DFT results

- Ac2 I1 N1 Se1 in C2/m: r2SCAN+D3(BJ) electron band mass 0.40 m_0
- Au1 Pt1 in R-3m: EAM (force field) cell volume per atom 16 Å³ per atom
- Sb2Se2Te in R3m, -2.4% uniaxial strain along [1-100]: LDA cell volume per atom 27 Å³ per atom [experiment: unstrained Sb2Se2Te (R3m): volume = 28.79 Å³/atom (diffraction)]
- cubic titanium monocarbide, uniaxial strain ε = +1% along [111]: TM cell volume per atom 10 Å³ per atom [experiment: unstrained TiC (Fm-3m): volume = 10.13 Å³/atom (diffraction)]
- MoPt3 in I4/mmm: HSE06 (remark: without LO-TO splitting) highest optical phonon frequency at Γ 188 cm^-1
- ZnCd2STe2 in P3m1: PBEsol (remark: without LO-TO splitting) highest optical phonon frequency at Γ 273 cm^-1
- Al1 N1 O2 Zn2 in Cmc21: r2SCAN+D3(BJ) static dielectric constant κ 9
- gallium monochloride (GaCl) in Cmcm, uniaxial strain ε = +0.8% along [001]: r2SCAN+D3(BJ) (remark: doubtful: it relaxed to a cell whose proportions differ from the given one's by over 8%; without LO-TO splitting) highest optical phonon frequency at Γ 328 cm^-1
- Cs1 F6 Sc1 Zn1 in P312: r²SCAN electron band mass 0.71 m_0
- Ag5Se in P-62m: WC (remark: doubtful: it includes the strain energy of another functional's geometry) enthalpy of formation 0.0 eV per atom
- Pb2 S1 Te4 Zn3 in R3m: PBEsol (remark: doubtful: the gap is so narrow that the bands may be inverted) direction-averaged hole mass mh (harmonic mean) 0.313 m_0
- Cs1 S2 Sc1 in P63/mmc, uniaxial strain ∥ [1-100]: -4.5%, transverse dimensions constant: HSE06 (remark: without LO-TO splitting) highest optical phonon frequency at Γ 390 cm^-1
- As1 Au1 O2 in P21/m, +1.6% biaxial strain parallel to (001), zero out-of-plane strain: r²SCAN (remark: doubtful: this method may have relaxed the cell to another structure than the given one) lowest ω_opt(Γ) (< 0 if imaginary) 65.29 cm^-1, orientationally averaged electronic relative permittivity εr,∞ 5.936
- Ag2 Fr1 Rb1 Te2 in P-3m1: AM05 elastic stiffness coefficient c13 8.75 GPa, elastic stiffness coefficient c33 28.60 GPa, elastic stiffness coefficient c44 10.13 GPa, Hill-averaged Poisson ratio 0.257, isotropic aggregate VP 2.682 km/s, aggregate shear-wave velocity VS 1.533 km/s
- Ru1 Ti1 in R-3m: PBEsol DOS within ~0.4 eV of EF 0.290 states/eV per atom, GH 115.4 GPa, E_VRH 297.5 GPa, elastic stiffness coefficient c11 379.6 GPa, elastic stiffness coefficient c12 150.4 GPa, elastic stiffness coefficient c13 173.2 GPa
- K1 La1 Se2 in P-3m1: PET-OMAD-S (machine-learned potential) cell volume per atom 32 Å³ per atom
- ordered Sn0.125Ge0.875 in R3: vdW-DF3-opt1 (remark: doubtful: it includes the strain energy of another functional's geometry) enthalpy of formation 0.1 eV per atom
- O6 Sc1 Sn2 Ta1 in Amm2: PET-OMAD-S (machine-learned potential) GH 48.10 GPa, E_VRH 126.3 GPa, Hill-averaged Poisson ratio 0.313, isotropic aggregate VP 5.084 km/s, aggregate shear-wave velocity VS 2.651 km/s, Debye temperature from elastic constants 370.2 K
- Hf3 S3 Se2 Te1 in P3m1, ε_biax = +0.75% in the (0001) plane: rev-vdW-DF2 DOS within ~0.2 eV of EF 0.193 states/eV per atom, E_strain 1.025 meV per atom, mean biaxial stress (tension positive) 0.994 GPa
- Ba2AuSb in Fm-3m: PET-OMat-S (machine-learned potential) (remark: without LO-TO splitting) highest optical phonon frequency at Γ 89 cm^-1
- Ge1 Pd1 Pt2 in Fmmm: PET-OMat-S (machine-learned potential) lowest ω_opt(Γ) (< 0 if imaginary) -33.18 cm^-1
- As1 Co2 S2 Sb1 in P21, uniaxial strain ε = +2% along [001]: PBEsol lowest ω_opt(Γ) (< 0 if imaginary) 121.9 cm^-1
- V2SSeTe2 in R3m, on the lattice of Zr2SSeTe2: rVV10 avg. NN distance rNN 2.658 angstrom, average distance from the V site to the atoms in its nearest-neighbour shell 2.652 angstrom
- Cu1 Ge1 Y1 in P63mc: r²SCAN (remark: doubtful) DOS within ~0.2 eV of EF 0.347 states/eV per atom, GH 60.69 GPa, E_VRH 150.4 GPa, elastic stiffness coefficient c11 211.8 GPa, elastic stiffness coefficient c12 58.52 GPa, elastic stiffness coefficient c13 61.63 GPa
- Pt1 W4 in R-3m: PET-MAD-S 1.6 (machine-learned potential) (remark: without LO-TO splitting) highest optical phonon frequency at Γ 176 cm^-1
- SrYAgS2Se in Cmcm: PBEsol cell volume per atom 23 Å³ per atom
- Ag2 Mg1 Sr1 Zn2 in P-3m1: PBEsol cell volume per atom 21 Å³ per atom
- Ag1 In4 Ni1 in P4/mmm: PET-OMat-S (machine-learned potential) (remark: without LO-TO splitting) highest optical phonon frequency at Γ 172 cm^-1
- Mn1 Mo1 V2 in F-43m: MACE-MPA-0 (machine-learned potential) bulk modulus K 227 GPa
- Hg1 In1 Ni1 Rh1 in F-43m: HSE06 DOS within ~0.2 eV of EF 0.482 states/eV per atom, average Fermi velocity 5.871 10⁵ m/s, elastic stiffness coefficient c11 113.0 GPa, elastic stiffness coefficient c12 169.2 GPa, elastic stiffness coefficient c44 67.63 GPa
- Co1 In2 Ir3 Zr2 in C222: mBEEF DOS within ~0.2 eV of EF 0.282 states/eV per atom
- Be1 S2 Se2 Zn3 in Cmm2, ε_biax = -1% in the (001) plane: r²SCAN cell volume per atom 19 Å³ per atom